Formula	Symmetry	Case	Theory	Remark	Result	measured
MgAg2TiSe4	I-4	Ag_{Ti}^0 center, 32-atom supercell, referenced to the pure elements	r2SCAN+rVV10	-	formation energy 5.15 eV	-
La6SbBi5	C2/m	(010) face, 20.8-Å-thick slab	r2SCAN meta-GGA	-	mean distance to the nearest neighbour 3.276 Å; distance between the film's outermost nuclei 18.96 Å; shortest distance between two atoms 3.156 Å	-
CuHg2GaTeS3	Cm	-	SevenNet-0 (machine-learned potential)	-	transverse speed of sound in a polycrystal 1.506 km/s; elastic Debye temperature 172.7 K	-
Ga2SSe2	Cm	(010) face, 5.6-Å-thick slab	DFT-LDA	-	ionization potential 5.84 eV	-
YMnCrSi2	I-4m2	Lu substituting for Y, 1 in 5	r2SCAN meta-GGA	-	density of states within about 0.4 eV of the Fermi level 0.499 states/eV per atom; spin polarisation near the Fermi level 12.45 %; net spin moment of the cell 1.996 μB; largest spin moment on one atom 3.149 μB	-
La4Zn2O	I4/mmm	(001) face, 14.6-Å-thick slab	HSE12	doubtful: it includes the strain energy of another functional's geometry	surface energy 0.76 J/m2	-
Sc4Ru3Ga	R-3m	(10-10) face, 3.9-Å-thick slab	WC	-	computed band gap 0.00 eV	-
Ti3Cu4Si2	P-62m	(10-10) face, 10.5-Å-thick slab	vdW-DF3-opt2	-	computed band gap 0.00 eV	-
Ga6Al2NP7	Pm	-	DD-r2SCANH	-	computed widest gap near the Fermi level 1.659 eV; computed gap between filled and empty levels 1.659 eV	-
BaZn2Sb2	Pnma	-	HSE06 hybrid DFT	-	computed band gap 0.29 eV	-
Sc2Fe2CSn2	C2/m	(010) surface, 5.1 Å film	vdW-DF	doubtful: it includes the strain energy of another functional's geometry	surface energy 1.40 J/m2	-
BaSrGe2N4	I-4	-	DFT (PBEsol)	-	static dielectric constant 17.1	-
Mg3Y3Pt2Al	P31m	neutral Pt vacancy, 54-atom cell, from the pure elements	rSCAN	doubtful: it includes the strain energy of another functional's geometry	formation energy 3.10 eV	-
AuAl	I4/mcm	-	HSE03+SOC	-	computed band gap 0.00 eV	AuAl (monoclinic B31, P21/m): band gap 0 eV (metallic, no gap)
Sr4Zn	I4/m	(001) surface, 8.0 Å film	r2SCAN meta-GGA	-	density of states within about 0.2 eV of the Fermi level 1.308 states/eV per atom	-
NaVF4	P2_1/c	-	r2SCAN meta-GGA	-	lattice constant a 7.825 Å; lattice constant b 5.280 Å; lattice constant c 7.537 Å	-
ferroelectric LiTaO3	R3c	Ga_{Li} center, sublattice concentration 1/8	HSE06 hybrid DFT	doubtful: it includes the strain energy of another functional's geometry	substitution energy 5.26 eV	-
Li2CaY3S6	C2/m	-	HSE06 hybrid DFT	-	formation energy -2.13 eV/atom	-
Ag8CuIn3	P3m1	V_{Ag}^0 center (site 6 of 8), supercell size: 48 atoms	DFT (PBEsol)	-	density of states within about 0.4 eV of the Fermi level 0.303 states/eV per atom	-
stannite Cu2CdGeSe4	I-42m	Ga_{Cu} center, sublattice concentration 1/8	optB88-vdW	doubtful: it includes the strain energy of another functional's geometry	substitution energy -0.05 eV	-
ordered Ga0.25Al0.75N	P-4m2	Cd_{Al} center (site 2 of 2), sublattice concentration 1/24	DFT (PBEsol)	-	substitution energy 5.79 eV	-
CaNiCuSi2	I-4m2	N_{i}^0 center, supercell size: 25 atoms	DFT-LDA	-	density of states within about 0.4 eV of the Fermi level 0.396 states/eV per atom	-
CsCNSe	Pnma	(100) face, 8.1-Å-thick slab	HSEsol	-	computed band gap 4.63 eV	-
Hf3Au2Al	Fd-3m	-	SCAN+rVV10	-	computed gap between filled and empty levels 0.000 eV	-
ZnTiNb2O8	P2	Ti_{i}^0 center, 24-atom supercell, referenced to the pure elements	HSE06 hybrid DFT	doubtful: it includes the strain energy of another functional's geometry	formation energy -0.37 eV	-
ScPS4	-	V_{S}^0 center (site 2 of 4) in a sheet, supercell size: 36 atoms	HSE06 hybrid DFT	doubtful	ionization potential 6.57 eV	-
As2O3	-	Si_{As} center (site 2 of 2) in a sheet, sublattice concentration 1/8	DFT-LDA	doubtful: it includes the strain energy of another functional's geometry	substitution energy -1.26 eV	-
beta-Ga2O3	C2/m	-	GW (G0W0@r2SCAN)	-	computed widest gap near the Fermi level 4.566 eV; computed gap between filled and empty levels 4.566 eV	band gap 4.9 eV (monoclinic)
Fe3CoNi3	R3m	(11-20) face, 3.7-Å-thick slab	DFT (PBEsol)	-	surface energy 2.67 J/m2	-
Rb3K2AgSb2	R-3m	(11-20) surface, 9.1 Å film	DFT (PBEsol)	-	electron affinity 2.67 eV	-
cubic ZrPt3	-	-	r2SCAN meta-GGA	-	volume 16.3 Å³/atom	volume 15.88 Å³/atom (diffraction)
ZnVO3	P-1	(001) face, 10.0-Å-thick slab	PET-OMat-S (machine-learned potential)	-	surface energy 0.45 J/m2	-